Computed values

At the HSE06+D3 level, C₅H₁₃Cl₃N₂Zn (space group #4) (at a pressure of 8 GPa) shows a cell parameter a of 6.095 Å, a cell length b of 7.421 Å, a length of lattice vector c of 9.198 Å, a density of 2.247 g/cm³, a mean nearest-neighbour (NN) spacing of 1.231 Å and a shortest N–neighbor distance in the first coordination shell of 1.019 Å. Measurements on C5H13Cl3N2Zn (P21) find a = 7.038, b = 8.117, c = 9.754 Å (293 K, X-ray diffraction, on the paper's own axes).
According to DFT-PBEsol, Ru₂Co₂Cu (space group #107) has a cell parameter a of 2.563 Å, a length of lattice vector c of 17.84 Å, a density of 10.87 g/cm³ and a mean nearest-neighbour (NN) spacing of 2.489 Å.
At the DFT-PBEsol level, CrMnAs₂ (space group #31) ((100) biaxial strain, ε = +1%) shows a cell parameter a of 3.210 Å, a cell length b of 5.618 Å, a length of lattice vector c of 6.171 Å, a density of 7.663 g/cm³, a mean nearest-neighbour (NN) spacing of 2.369 Å and a shortest Cr–neighbor distance in the first coordination shell of 2.369 Å.
At the DFT-PBE level, Mg₂Mn₂RuAu (space group #180) shows a cell parameter a of 5.317 Å and a length of lattice vector c of 13.23 Å.
At the DFT-r2SCAN level, BaNi₃ (space group #166) ((0001) biaxial strain, ε = -3%) shows a cell parameter a of 3.963 Å, a length of lattice vector c of 16.11 Å, a density of 7.123 g/cm³, a mean nearest-neighbour (NN) spacing of 2.469 Å, a shortest Ni–neighbor distance in the first coordination shell of 2.305 Å and a maximum first-shell Ni–neighbour separation r_max of 2.354 Å.
At the r2SCAN+rVV10 level, Sn₆H₁₈F₂N₂Pd (space group #12) shows a cell parameter a of 10.91 Å, a cell length b of 9.086 Å, a length of lattice vector c of 10.00 Å, a density of 3.399 g/cm³, a mean nearest-neighbour (NN) spacing of 1.593 Å and a conventional unit-cell parameter β of 117.2 deg.
According to DFT-HSE06, SnO2 (space group Fd-3m) has a cell parameter a of 8.931 Å, a density of 5.621 g/cm³, a mean nearest-neighbour (NN) spacing of 2.091 Å and a smallest separation between any tin atom and another atom of 2.091 Å. Experiment gives SnO2 (cassiterite, P42/mnm) a density of 6.99 g/cm³ (gem-quality mineral).
At the DFT-r2SCAN level, In4AlGa5As8Bi2 (space group C2) shows a cell parameter a of 5.976 Å, a cell length b of 30.02 Å, a length of lattice vector c of 5.974 Å, a density of 5.740 g/cm³, a mean nearest-neighbour (NN) spacing of 2.546 Å and a conventional unit-cell parameter β of 90.04 deg.
According to HSE06+D3, C₁₄H₂₄Si₂ (space group #12) has a cell parameter a of 13.91 Å, a cell length b of 10.52 Å, a length of lattice vector c of 5.583 Å, a density of 1.057 g/cm³, a mean nearest-neighbour (NN) spacing of 1.133 Å and a conventional unit-cell parameter β of 107.1 deg. When it is measured, a = 14.083, b = 10.649, c = 5.723 Å (single crystal, 173 K, single-crystal X-ray diffraction, on the paper's own axes).
According to HSE06+D3, SiHBr₃ (space group #173) has a cell parameter a of 7.214 Å, a length of lattice vector c of 7.329 Å, a density of 2.702 g/cm³, a mean nearest-neighbour (NN) spacing of 1.904 Å, a shortest Si–neighbor distance in the first coordination shell of 1.466 Å and a maximum first-shell Si–neighbour separation r_max of 1.466 Å.
According to DFT-r2SCAN, TiNi₃ (space group #59) (at a pressure of 15 GPa) has a cell parameter a of 3.992 Å, a cell length b of 4.951 Å, a length of lattice vector c of 4.366 Å, a density of 8.620 g/cm³, a mean nearest-neighbour (NN) spacing of 2.444 Å and a shortest Ti–neighbor distance in the first coordination shell of 2.478 Å.
According to DFT-r2SCAN, Rb3KCa2Pb2 (space group Pm) (+1.5% biaxial strain in the (100) plane) has a cell parameter a of 7.409 Å, a cell length b of 7.616 Å, a length of lattice vector c of 7.703 Å, a density of 3.092 g/cm³, a mean nearest-neighbour (NN) spacing of 3.540 Å and a shortest Rb–neighbor distance in the first coordination shell of 3.926 Å.